DFT results

CdO (space group Fm-3m) by HSE06+D3 → computed electronic band gap 0.98 eV; vs measured: optical gap = 2.3 eV
alpha-zirconium tungstate, r2SCAN-optimized structure by HSE06 with spin-orbit coupling → computed electronic band gap 5.16 eV; vs measured: band gap = 4.0 eV
cotunnite-type lead dibromide by DFT (PBE) → computed electronic band gap 2.67 eV; vs measured: band gap = 4.1 eV (8 K, two-photon excitation spectroscopy)
α-silver gallium oxide (space group No. 166) by revPBE → computed electronic band gap 0.52 eV; vs measured: band gap = 2.38 eV (α, delafossite)
layered perovskite strontium orthotitanate by r2SCAN0 → computed electronic band gap 4.66 eV; vs measured: band gap = 3.52 eV (powder, 295 K, diffuse reflectance)
ZrSiO4 (space group I41/amd), on the r2SCAN structure by QSGW → computed electronic band gap 8.71 eV; vs measured: band gap = 6.5 eV (body-centred tetragonal, approximate experimental value)
Bi1 O12 Pb3 V3 (space group No. 9) by HSE06, corrected for spin-orbit coupling → computed electronic band gap 3.53 eV
sulvanite copper niobium selenide (space group No. 215), r2SCAN-optimized structure by DD-r2SCANH with spin-orbit coupling → computed electronic band gap 2.36 eV; vs measured: band gap = 2.13 eV (optical)
ZnAs2 (space group P21/c) by HSE06 hybrid DFT → computed electronic band gap 0.90 eV; vs measured: band gap = 0.92 eV
chalcopyrite cadmium germanium arsenide, geometry optimized at the r²SCAN+rVV10 level by GLLB-SC → computed electronic band gap 0.00 eV; vs measured: band gap = 0.53 eV
chalcopyrite silver indium telluride, geometry optimized at the r²SCAN+rVV10 level by G₀W₀@r2SCAN → computed electronic band gap 1.05 eV; vs measured: band gap = 1.03 eV
Co2SiO4 (cobalt(II) orthosilicate) (space group No. 62) by rVV10 → computed electronic band gap 0.17 eV
Ba3 Se7 Th1 (space group No. 44), geometry optimized at the r²SCAN+rVV10 level by an optimally tuned hybrid with spin-orbit coupling → computed electronic band gap 2.29 eV
pyrite-type rhodium diselenide by r2SCANh → computed electronic band gap 0.00 eV; vs measured: RhSe2 (phase not stated): optical gap = 0.6 eV (300 K, direct)
Cs2 Hg3 I8 (space group No. 8), geometry optimized at the r²SCAN+rVV10 level by r2SCAN0 → computed electronic band gap 3.49 eV
orthorhombic LuFeO3, r2SCAN+U relaxed structure by mTASK → computed electronic band gap 3.02 eV; vs measured: optical gap = 2.06 eV (orthorhombic perovskite, powder, UV-visible absorbance)